Simulation summary

- NaNi17CuIn36Sn5 (space group P1), (010) surface: RPBE (remark: relaxed again to a volume 10% larger than its try's) oxygen adsorption energy calculated with the RPBE functional 0.36 eV, RPBE adsorption energy of CO -1.34 eV, DFT-RPBE adsorption energy of atomic oxygen minus that of CO 1.70 eV
- BaPa2O6 (space group Pnma): r2SCAN calculated bandgap energy 3.4 eV
- Au6Cu5Pd (space group P4/mmm, #123): r2SCAN average volume per atom 15 Å3/atom
- AgCuGa2Te2Se2 (space group C2): r2SCAN+rVV10 calculated bandgap energy 0.6 eV
- LiSbO3 (lithium antimonate) (space group R3c, #161): r2SCAN formation enthalpy -1.8 eV atom⁻¹
- Ga2La (space group P6/mmm, #191): r2SCAN formation enthalpy -0.8 eV atom⁻¹; vs experimental value: formation enthalpy -208 kJ/mol (give or take 0.025, by direct synthesis calorimetry)
- MoO3 (molybdenum trioxide) (space group P63/m, #176): r2SCANh average volume per atom 15 Å3/atom; vs experimental value: MoO3 (Pnma): volume 12.69 Å³/atom (diffraction)
- Ag3O4Ta (space group C2/c, #15): r2SCAN shear modulus μ 17 GPa, modulus of elasticity 48 GPa
- KSc6Se3Te6 (space group P-31m, #162): r2SCAN+rVV10 formation enthalpy -1.6 eV atom⁻¹
- HfO3Zn (space group R-3c, #167), compare: mixture: LDA calculated E_g (LDA) 3.59 eV
- Ag2Hg2S2Se3Si (space group C2, #5): r2SCAN donor level depth E_C − E_D (hydrogenic model) 6.1 meV, effective donor Bohr radius a_D 62.8 angstrom, ε_static (point-charge screening) 18.7
- Cu3Ir3S8 (space group R-3m, #166), (0001) facet: RPBE hydrogen adsorption energy calculated with the RPBE functional -0.36 eV, RPBE adsorption energy of OH 0.67 eV, DFT-RPBE adsorption energy of atomic hydrogen minus that of OH -1.03 eV
- Rb2UO4 (rubidium uranate) (space group I4/mmm, #139): r2SCAN weighted surface energy of the Wulff shape 0.33 J m⁻², fraction of the Wulff shape covered by the predominant {hkl} family 65 %, Wulff shape flatness 3.34, particle elongation (Gibbs–Wulff construction) 1, degree of sphericity of the equilibrium crystal habit 0.70, formation energy of a 5 nm nanoparticle -2.775 eV atom⁻¹
- ordered Sc0.5Ga0.5N (space group Pna21, #33): r2SCAN total magnetic moment per atom 0.0 μB/atom
- KPt4Th (space group R-3m, #166): r2SCAN bulk modulus B 119 GPa
- K2O4Ti (space group Cmcm, #63): HSE06 formation enthalpy -2.0 eV atom⁻¹